{"compound": "hexagonal niobium phosphide", "space_group": "No. 194", "method": "DFT-r2SCAN", "density of states within about 0.2 eV of the Fermi energy [states/eV per atom]": 0.498, "average vF [10⁵ m/s]": 4.464, "relative energy E_rel (reference: I41md structure) [meV atom⁻¹]": 417.6}
{"compound": "orthorhombic Ni₂CuIn₃", "space_group": "No. 65", "system": "cell parameters taken from Ni₂AuIn₃", "method": "rSCAN", "density of states within about 0.2 eV of the Fermi energy [states/eV per atom]": 0.486}
{"compound": "FeNiB2", "space_group": "P21/m", "system": "+1.5% uniaxial strain along [100]", "method": "DFT-r2SCAN", "density of states within about 0.2 eV of the Fermi energy [states/eV per atom]": 0.309}
{"compound": "rhombohedral Si₂GeSn", "space_group": "No. 160", "system": "-1.5% (101̄0) biaxial strain", "method": "DFT-PBE", "density of states within about 0.2 eV of the Fermi energy [states/eV per atom]": 0.061, "elastic strain energy [meV atom⁻¹]": 5.074, "mean in-plane stress σ∥ (positive = tensile) [GPa]": -2.140}
{"compound": "cubic HfCo₂", "space_group": "No. 227", "system": "cell parameters taken from TiCo₂", "method": "WC", "density of states within about 0.2 eV of the Fermi energy [states/eV per atom]": 1.139, "max. atomic spin moment ms [μ_B]": 0.000}
{"compound": "CoNiCuAl", "space_group": "I-4m2", "method": "DFT (LDA)", "density of states within about 0.2 eV of the Fermi energy [states/eV per atom]": 1.234, "average vF [10⁵ m/s]": 1.777, "spin polarization ratio near the Fermi energy [%]": -51.93, "max. atomic spin moment ms [μ_B]": 0.494}
{"compound": "tetragonal Mn₂Pt₃Ni₃", "space_group": "No. 99", "system": "under uniaxial strain of +3% in the [100] direction", "method": "DFT-r2SCAN", "density of states within about 0.2 eV of the Fermi energy [states/eV per atom]": 0.515, "spin polarization ratio near the Fermi energy [%]": -24.55, "max. atomic spin moment ms [μ_B]": 3.817}
{"compound": "trigonal CoZr₃Ni₂Si₃", "space_group": "No. 156", "system": "-1% (0001) biaxial strain", "method": "DFT-PBE", "density of states within about 0.2 eV of the Fermi energy [states/eV per atom]": 0.558, "elastic strain energy [meV atom⁻¹]": 1.985, "mean in-plane stress σ∥ (positive = tensile) [GPa]": -1.850}
{"compound": "tetragonal CoNi₆Cu", "space_group": "No. 123", "method": "DFT-PBE", "density of states within about 0.2 eV of the Fermi energy [states/eV per atom]": 1.149, "spin polarization ratio near the Fermi energy [%]": -70.79, "max. atomic spin moment ms [μ_B]": 1.771}
{"compound": "Ni3Fe4", "space_group": "C2/m", "method": "DFT-r2SCAN", "density of states within about 0.2 eV of the Fermi energy [states/eV per atom]": 0.670, "spin polarization ratio near the Fermi energy [%]": -56.29, "max. atomic spin moment ms [μ_B]": 3.002}
{"compound": "tetragonal RbSn₂PCl₆", "space_group": "No. 123", "system": "+1.2% (100) biaxial strain", "method": "PBE+D3(BJ)", "density of states within about 0.2 eV of the Fermi energy [states/eV per atom]": 1.439}
{"compound": "1T-titanium diselenide", "space_group": "No. 164", "system": "+3% biaxial strain in (0001), no Poisson relaxation", "method": "DFT (LDA)", "density of states within about 0.2 eV of the Fermi energy [states/eV per atom]": 0.318, "average vF [10⁵ m/s]": 3.572, "elastic strain energy [meV atom⁻¹]": 17.14, "mean in-plane stress σ∥ (positive = tensile) [GPa]": 4.381}
{"compound": "rhombohedral La₂CdMoO₆", "space_group": "No. 148", "system": "-1% (0001) biaxial strain", "method": "DFT-PBEsol", "density of states within about 0.2 eV of the Fermi energy [states/eV per atom]": 0.406, "spin polarization ratio near the Fermi energy [%]": 99.99, "max. atomic spin moment ms [μ_B]": 0.939, "elastic strain energy [meV atom⁻¹]": 2.735, "mean in-plane stress σ∥ (positive = tensile) [GPa]": -2.814}
{"compound": "cubic strontium cobalt tungstate", "space_group": "No. 225", "system": "under 2 GPa", "method": "DFT-PBE", "density of states within about 0.2 eV of the Fermi energy [states/eV per atom]": 0.451, "spin polarization ratio near the Fermi energy [%]": -99.44, "max. atomic spin moment ms [μ_B]": 2.602, "experiment": "Sr2CoWO6 (P21/c) at ambient pressure: ordered moment 2.35 μB (powder, for Co, 4 K, neutron diffraction)"}
{"compound": "orthorhombic NbCrN₂", "space_group": "No. 25", "system": "under uniaxial strain of +2.4% in the [001] direction", "method": "DFT-r2SCAN", "density of states within about 0.2 eV of the Fermi energy [states/eV per atom]": 0.481, "average vF [10⁵ m/s]": 2.593}
{"compound": "hexagonal LaPtIn", "space_group": "No. 189", "method": "r²SCAN+SOC", "density of states within about 0.2 eV of the Fermi energy [states/eV per atom]": 0.671}
{"compound": "alpha-Ti", "space_group": "P63/mmc", "method": "DFT-r2SCAN", "density of states within about 0.2 eV of the Fermi energy [states/eV per atom]": 0.902, "average vF [10⁵ m/s]": 3.017, "arithmetic mean of the Voigt and Reuss shear moduli [GPa]": 52.69, "E_VRH [GPa]": 137.5, "second-order elastic constant C11 [GPa]": 188.5, "second-order elastic constant C12 [GPa]": 89.14, "experiment": "shear modulus 45 GPa (298 K, annealed), Young's modulus 103 GPa (in compression), C11 162.4 GPa (single crystal), C12 92 GPa (hcp, single crystal, 298 K)"}
{"compound": "Cr3Si-type trimolybdenum silicide", "method": "DFT-PBE", "density of states within about 0.2 eV of the Fermi energy [states/eV per atom]": 0.447}
{"compound": "orthorhombic FeCoPt", "space_group": "No. 44", "system": "under uniaxial strain of +2% in the [010] direction", "method": "LAK", "density of states within about 0.2 eV of the Fermi energy [states/eV per atom]": 0.710, "average vF [10⁵ m/s]": 3.738, "spin polarization ratio near the Fermi energy [%]": -66.21, "max. atomic spin moment ms [μ_B]": 3.115}
{"compound": "hexagonal AgCu₂Sn", "space_group": "No. 187", "method": "WC", "density of states within about 0.2 eV of the Fermi energy [states/eV per atom]": 0.416, "average vF [10⁵ m/s]": 9.337}
{"compound": "tetragonal SrPd₂AsBi", "space_group": "No. 107", "method": "DFT-PBEsol", "density of states within about 0.2 eV of the Fermi energy [states/eV per atom]": 0.406}
{"compound": "monoclinic V₂W₃", "space_group": "No. 12", "system": "under uniaxial strain of +2.4% in the [001] direction", "method": "DFT-PBEsol", "density of states within about 0.2 eV of the Fermi energy [states/eV per atom]": 0.594, "longitudinal stress in uniaxial tension (+) or compression (−) [GPa]": 5.525}
{"compound": "monoclinic Ce₂Cl₃Br₃", "space_group": "No. 6", "method": "DFT-PBE", "density of states within about 0.2 eV of the Fermi energy [states/eV per atom]": 1.515, "spin polarization ratio near the Fermi energy [%]": 100, "max. atomic spin moment ms [μ_B]": 0.986}
{"compound": "B2 MgAg", "space_group": "Pm-3m", "system": "-1.5% biaxial strain in the (001) plane", "method": "DFT-PBEsol", "density of states within about 0.2 eV of the Fermi energy [states/eV per atom]": 0.282, "average vF [10⁵ m/s]": 12.60}